RbZnP (P6̄m2, #187) by HISS+SOC → calculated E_g^dir 1.736 eV, harmonic average of the effective mass of holes over crystal directions 0.316 m0
Bi₂Te₂Se(010) surface (P2₁/m, #11), 8.7 Å film by DFT-HSE06 → calculated E_g^dir 1.215 eV [experiment: bulk Bi2Te2Se (kawazulite, rhombohedral tetradymite-type, R-3m): band gap = 0.3 eV (single crystal, 295 K, infrared reflectance with Kramers-Kronig analysis)]
wurtzite cadmium(II) telluride(101̄0) surface, 7.9 Å film by PBE0@PBE → calculated E_g^dir 2.773 eV [experiment: CdTe (P63mc): band gap = 1.47 eV (film, UV-Vis absorption)]
Tl₂TeCl₂Br₄(001) surface (C2/m, #12), 12.1 Å film by DFT-HSE06 → calculated E_g^dir 3.076 eV